Calculated properties

DFT-r2SCAN run on Ta2Ge (I4/mcm) finished: lattice constant a = 6.191 Å, lattice constant c = 5.239 Å
DFT-r2SCAN run on Pb6SeTe5 (Pmmm), Sb substituting for Te (SbTe) (site 3 of 3), sublattice concentration 1/10 finished: lattice constant a = 4.547 Å, lattice constant b = 6.460 Å, lattice constant c = 13.75 Å, mean distance from the doped site to its 6 nearest neighbours = 3.184 Å, change in volume per atom = -0.966 %
r2SCAN+D3(BJ) run on SnPt3Se8 (C2/m), Sb substituting for Pt (site 1 of 2), 1 in 6 finished: lattice constant a = 23.74 Å, lattice constant b = 3.753 Å, lattice constant c = 6.512 Å, mean distance from the doped site to its 6 nearest neighbours = 2.738 Å, change in volume per atom = 3.270 %
DFT-r2SCAN run on Mg3Cd3Zn2O8 (Amm2) finished: lattice constant a = 3.142 Å, lattice constant b = 6.325 Å, lattice constant c = 17.72 Å
DFT-r2SCAN run on InGa3PSb3 (Amm2), Se substituting for Sb (SeSb) (next to 3 Ga and 1 In), sublattice concentration 1/12 finished: lattice constant a = 4.312 Å, lattice constant b = 8.534 Å, lattice constant c = 12.16 Å, mean distance from the doped site to its 4 nearest neighbours = 2.645 Å, change in volume per atom = -0.076 %
r2SCAN+D3(BJ) run on Sn3PtS5Se3 (P3m1) finished: lattice constant a = 3.690 Å
DFT-r2SCAN run on MgCdZn2Te4 (I-4), vanadium substituting for Zn (site 1 of 2), sublattice concentration 1/8 finished: lattice constant a = 6.360 Å, lattice constant c = 12.51 Å, mean distance from the doped site to its 4 nearest neighbours = 2.719 Å, change in volume per atom = 0.649 %
DFT-r2SCAN run on hexagonal MnCoGe, Ni substituting for Co (NiCo), sublattice concentration 1/12 finished: lattice constant a = 4.066 Å, lattice constant c = 5.343 Å, mean distance from the doped site to its 11 nearest neighbours = 2.617 Å, change in volume per atom = 0.249 %
DFT-HSE06 run on Ca3SeC3 (P-6m2) finished: lattice constant a = 4.079 Å, lattice constant c = 9.241 Å, density = 2.933 g/cm³, mean distance to the nearest neighbour = 2.124 Å, shortest distance between two atoms = 1.324 Å
DFT-r2SCAN run on MnRhP (P-62m) finished: lattice constant a = 6.225 Å, lattice constant c = 3.583 Å; vs measured: a = 6.223, c = 3.585 Å (X-ray diffraction)
DFT-PBEsol run on CaAuSb, (10-10) film, around 8 Å in thickness finished: lattice constant a = 4.649 Å, lattice constant b = 7.611 Å, mean distance to the nearest neighbour = 2.794 Å, height between the outermost atoms = 6.851 Å
rVV10 run on AgNCO (Cmcm), Cl substituting for O (ClO), 12.5% Cl substitution finished: lattice constant a = 3.661 Å, lattice constant b = 11.51 Å, lattice constant c = 5.978 Å, mean distance from the doped site to its nearest neighbour = 2.662 Å, change in volume per atom = 1.220 %
DFT-r2SCAN run on Sc3RuPt2 (P4/mmm) finished: lattice constant a = 3.308 Å, lattice constant c = 9.391 Å, density = 10.12 g/cm³, mean distance to the nearest neighbour = 2.794 Å, shortest distance between two atoms = 2.782 Å
DFT-HSE06 run on BaO3 (Aea2), P substituting for O (PO) (5-fold site), 4.17% P substitution finished: lattice constant a = 6.179 Å, lattice constant b = 6.948 Å, lattice constant c = 6.505 Å, mean distance from the doped site to its 2 nearest neighbours = 1.570 Å, change in volume per atom = 2.715 %
DFT-r2SCAN run on Ti3Fe8Al (P3m1), Ta substituting for Ti (TaTi) (next to 1 Al, 12 Fe and 3 Ti), sublattice concentration 1/9 (remark: doubtful) finished: lattice constant a = 4.817 Å, lattice constant c = 7.817 Å, mean distance from the doped site to its 16 nearest neighbours = 2.851 Å, change in volume per atom = 0.030 %
DFT-r2SCAN run on Fe2Al3Si (Fd-3m), Ga substituting for Si (GaSi), sublattice concentration 1/4 finished: lattice constant a = 10.71 Å, mean distance from the doped site to its 12 nearest neighbours = 2.531 Å, change in volume per atom = 1.148 %
r2SCAN+D3(BJ) run on HfTaSnS6 (P3m1) finished: lattice constant a = 3.552 Å, lattice constant c = 17.72 Å
DFT-r2SCAN run on GaAl2P3 (P3m1), Ge substituting for Ga (GeGa) (site 2 of 2), sublattice concentration 1/8 finished: lattice constant a = 3.867 Å, lattice constant c = 19.02 Å, mean distance from the doped site to its 4 nearest neighbours = 2.406 Å, change in volume per atom = 0.247 %
DFT-r2SCAN run on Sc3C (Immm) finished: lattice constant a = 3.329 Å, lattice constant b = 4.598 Å, lattice constant c = 10.24 Å, density = 3.111 g/cm³, mean distance to the nearest neighbour = 2.280 Å, mean distance from Sc to its 2 nearest neighbours = 2.282 Å
DFT-r2SCAN run on BaLaNiBiO6 (Cm), P substituting for Bi (PBi), sublattice concentration 1/4 finished: lattice constant a = 9.928 Å, lattice constant b = 5.720 Å, lattice constant c = 5.743 Å, mean distance from the doped site to its 6 nearest neighbours = 1.750 Å, change in volume per atom = -2.905 %
DFT-r2SCAN run on Zr5Sb3S (P6_3/mcm), Mo substituting for Sb (MoSb), sublattice concentration 1/12 finished: lattice constant a = 8.473 Å, lattice constant c = 6.048 Å, mean distance from the doped site to its 13 nearest neighbours = 3.167 Å, change in volume per atom = -0.369 %
DFT-r2SCAN run on Pb2SnSSe2 (P-3m1), Bi substituting for Sn, 1 in 4 finished: lattice constant a = 4.314 Å, lattice constant c = 10.40 Å, mean distance from the doped site to its 6 nearest neighbours = 2.993 Å, change in volume per atom = 0.384 %
DFT-r2SCAN run on Ba4Ag2Ga (R-3m), Pb substituting for Ag (PbAg), sublattice concentration 1/8 finished: lattice constant a = 5.811 Å, lattice constant c = 28.39 Å, mean distance from the doped site to its 8 nearest neighbours = 3.583 Å, change in volume per atom = 1.611 %
DFT-HSE06 run on ZnGeO3 (Pnma), Pd substituting for Zn, 1 in 8 finished: lattice constant a = 5.108 Å, lattice constant b = 7.303 Å, lattice constant c = 5.018 Å, mean distance from the doped site to its 4 nearest neighbours = 2.169 Å, change in volume per atom = 1.250 %
DFT-PBEsol run on Co4NiIn5 (P4/mmm) finished: lattice constant a = 3.088 Å, lattice constant c = 15.35 Å, density = 9.854 g/cm³, mean distance to the nearest neighbour = 2.666 Å, shortest distance between two atoms = 2.663 Å
DFT-r2SCAN run on RhCo2Ni3Al6 (P4/mmm) finished: lattice constant a = 2.900 Å, lattice constant c = 17.03 Å
DFT-PBEsol run on Bi2O2Te (I4/mmm), N substituting for Te (NTe), sublattice concentration 1/5 finished: lattice constant a = 3.915 Å, lattice constant c = 12.54 Å, mean distance from the doped site to its 22 nearest neighbours = 3.646 Å, change in volume per atom = -3.258 %
DFT-r2SCAN run on Fe8Co (I4/mmm) finished: lattice constant a = 8.562 Å, lattice constant c = 2.854 Å, density = 8.028 g/cm³, mean distance to the nearest neighbour = 2.456 Å, shortest distance between two atoms = 2.451 Å
DFT-HSE06 run on wolframite-type MgMoO4 (P2/c), Na substituting for Mo (NaMo), sublattice concentration 1/4 finished: lattice constant a = 4.781 Å, lattice constant b = 5.858 Å, lattice constant c = 5.065 Å, mean distance from the doped site to its 4 nearest neighbours = 2.262 Å, change in volume per atom = 8.900 %
DFT-r2SCAN run on Li2NiCuO4 (P2/m), Co substituting for Ni (CoNi), sublattice concentration 1/4 finished: lattice constant a = 5.042 Å, lattice constant b = 2.763 Å, lattice constant c = 5.077 Å, mean distance from the doped site to its 6 nearest neighbours = 1.907 Å, change in volume per atom = 0.776 %
DFT-r2SCAN run on Au3Ag4 (Immm) finished: lattice constant a = 2.910 Å, lattice constant b = 4.114 Å, lattice constant c = 20.31 Å, density = 13.97 g/cm³, mean distance to the nearest neighbour = 2.895 Å, shortest distance between two atoms = 2.888 Å
DFT-HSE06 run on AlB3N4 (R3m) finished: lattice constant a = 2.690 Å, lattice constant c = 26.52 Å, density = 3.462 g/cm³, mean distance to the nearest neighbour = 1.572 Å, shortest distance between two atoms = 1.522 Å